DFT results

DFT-r2SCAN run on LaErCu2Si2 (P-3m1) finished: net magnetic moment μ = 0.50 μ_B/atom
r2SCAN+D3(BJ)-ATM run on C6H4Br2O2Se (Pc), pressurized to 0.5 GPa finished: cell volume per atom = 13.4 A^3/atom; vs measured: C6H4Br2O2Se (Pc) at ambient pressure: volume = 13.96 Å³/atom (120 K, diffraction)
DFT-PBEsol run on Sr2BiSbO4BrCl (Pm), pressurized to 8 GPa finished: cell volume per atom = 18.7 A^3/atom
DFT-r2SCAN run on CaRuNi3O8 (R-3m) finished: heat of formation = -1.40 eV/atom